Computed values

Hf2MoSi2 [C2/m]; PET-OMat-S (machine-learned potential); cell volume per atom: 17 Å^3/atom
o-Ni4B3, at 3 GPa; PET-OMAD-S (machine-learned potential); cell volume per atom: 8 Å^3/atom; vs lab value: Ni4B3 (Pnma) at ambient pressure: volume 8.36 Å³/atom (diffraction)
AsI2 [P-1]; PBEsol+D3(BJ); cell volume per atom: 32 Å^3/atom
InGa3Al4As8 [C2], at 3 GPa; DFT (PBEsol); cell volume per atom: 23 Å^3/atom
BaCu2Sn2 [P4/nmm]; DFT (PBEsol); cell volume per atom: 23 Å^3/atom
In2O3 [C2/m], biaxially strained by -3% in the (001) plane; MACE-MPA-0 (machine-learned potential); cell volume per atom: 12 Å^3/atom; vs lab value: unstrained In2O3 (R-3c): volume 12.61 Å³/atom (diffraction)
Hf3ZrPd4Ge4 [Pm], -0.5% biaxial strain in the (001) plane; PBE0; cell volume per atom: 17 Å^3/atom
ZnPbTi4N2 [P-6m2], biaxially strained by +0.8% in the (0001) plane; DFT-LDA; cell volume per atom: 14 Å^3/atom
MnB4 [Immm], +2.4% biaxial strain in the (100) plane; r2SCAN meta-GGA; cell volume per atom: 8 Å^3/atom; vs lab value: unstrained MnB4 (C2/m): volume 7.33 Å³/atom (diffraction)
Mo3WS12 [Cm]; r²SCAN+rVV10; cell volume per atom: 24 Å^3/atom
BaPbSn2O6 [Amm2], biaxially strained by +1% in the (001) plane; AM05; cell volume per atom: 14 Å^3/atom
Cr7Ge [Pm-3]; MS-PBEl; cell volume per atom: 12 Å^3/atom
MnFe6Ge6 [P6/mmm]; DFT (PBEsol); cell volume per atom: 13 Å^3/atom
Mn3Al3SiGe2 [Amm2]; r2SCAN meta-GGA; cell volume per atom: 12 Å^3/atom
TiVO4 [I4_1md], uniaxial strain ε = +2% along [100]; MACE-MPA-0 (machine-learned potential); cell volume per atom: 11 Å^3/atom
Cr2Rh3 [I4/mmm]; PET-OMat-S (machine-learned potential); cell volume per atom: 14 Å^3/atom
Ba2PbScTi2O9 [P-3m1]; HSEsol; cell volume per atom: 13 Å^3/atom
ZnAl2SnN4 [Pm], ordered Pm structure with 62% unlike-atom pairs; DFT (PBEsol); cell volume per atom: 12 Å^3/atom
CoPdNi3 [Imm2], uniaxial strain ε = -1.2% along [001]; DFT (PBEsol); cell volume per atom: 11 Å^3/atom
VTi2Si3C6 [P3m1], uniaxial strain ε = +1% along [11-20]; r2SCAN meta-GGA; cell volume per atom: 12 Å^3/atom
Ga4Al2PSb5 [P3m1], uniaxial strain ε = +1.5% along [1-100]; vdW-DF2; cell volume per atom: 31 Å^3/atom
ZnGaAsS [R3m], +0.8% biaxial strain in the (0001) plane; PET-MAD-S 1.6 (machine-learned potential); cell volume per atom: 22 Å^3/atom
FePt2Ni [P4/mmm], biaxially strained by -1.5% in the (001) plane; PET-OMat-S (machine-learned potential); cell volume per atom: 13 Å^3/atom
KCa2BiO5 [Immm]; DFT (PBEsol); cell volume per atom: 15 Å^3/atom
Ga4B2N4AsP [Cm]; r2SCAN meta-GGA; cell volume per atom: 12 Å^3/atom
RbNaZnS2 [C2/c]; MACE-MPA-0 (machine-learned potential); cell volume per atom: 26 Å^3/atom
Cs3Rb3Bi2 [P3m1]; PET-OMAD-S (machine-learned potential); cell volume per atom: 53 Å^3/atom
POBr3 [Aem2]; rev-vdW-DF2; cell volume per atom: 30 Å^3/atom; vs lab value: POBr3 (Pnma): volume 29.13 Å³/atom (diffraction)
Sc4InAl2N7 [R-3m], at 4.5 GPa; r2SCAN meta-GGA; cell volume per atom: 11 Å^3/atom
Cu2ZnSiS4 [Pmn2_1], uniaxial strain ε = +0.75% along [001]; MACE-MPA-0 (machine-learned potential); cell volume per atom: 19 Å^3/atom; vs lab value: unstrained Cu2ZnSiS4 (Pmn21): volume 18.26 Å³/atom (296 K, diffraction)
Zr2Ti3Ge4 [P2_1/c]; PET-MAD-S 1.6 (machine-learned potential); cell volume per atom: 17 Å^3/atom
BaCaAu2As2 [P-3m1]; r2SCAN meta-GGA; cell volume per atom: 25 Å^3/atom